{"compound": "WSn3O8", "space_group": "Immm", "method": "DFT (PBE)", "volume [Å³ per atom]": 13}
{"compound": "half-Heusler lithium zinc phosphide", "system": "-1.5% uniaxial strain along [111]", "method": "DFT (PBEsol)", "volume [Å³ per atom]": 15, "measured": "unstrained LiZnP (F-43m): volume = 16.08 Å³/atom (diffraction)"}
{"compound": "B2 ruthenium monoaluminide", "method": "PET-OMAD-S (machine-learned potential)", "volume [Å³ per atom]": 13, "measured": "volume = 13.39 Å³/atom (diffraction)"}
{"compound": "rubidium azide", "space_group": "P4/mmm", "system": "at 8 GPa", "method": "DFT (PBEsol)", "volume [Å³ per atom]": 15}
{"compound": "delta-Ni2Al3", "system": "at 2 GPa", "method": "DFT (r2SCAN)", "volume [Å³ per atom]": 13}
{"compound": "beta-HgS", "space_group": "F-43m", "method": "DFT (PBEsol)", "volume [Å³ per atom]": 26, "measured": "volume = 25.05 Å³/atom (diffraction)"}
{"compound": "alpha-elemental tantalum", "system": "-1% biaxial strain in the (001) plane", "method": "DFT (r2SCAN)", "volume [Å³ per atom]": 18, "measured": "unstrained Ta (Im-3m): volume = 18.01 Å³/atom (diffraction)"}
{"compound": "δ-titanium(II) hydride", "space_group": "Fm-3m", "method": "DFT (PBE)", "volume [Å³ per atom]": 7, "measured": "volume = 7.25 Å³/atom (diffraction)"}
{"compound": "WC-type ZrS", "space_group": "P-6m2", "method": "optB88-vdW", "volume [Å³ per atom]": 18, "measured": "ZrS (P4/nmm): volume = 19.88 Å³/atom (diffraction)"}
{"compound": "Co4GeSi3", "space_group": "R3", "method": "GFN1-xTB (tight binding)", "volume [Å³ per atom]": 12}
{"compound": "TiZrHfN3", "space_group": "I4mm", "method": "DFT (r2SCAN)", "volume [Å³ per atom]": 11}
{"compound": "silicon(IV) oxide", "space_group": "Cc", "system": "at 6 GPa", "method": "DFT (r2SCAN)", "volume [Å³ per atom]": 12, "measured": "SiO2 (Cc) at ambient pressure: volume = 14.74 Å³/atom (diffraction)"}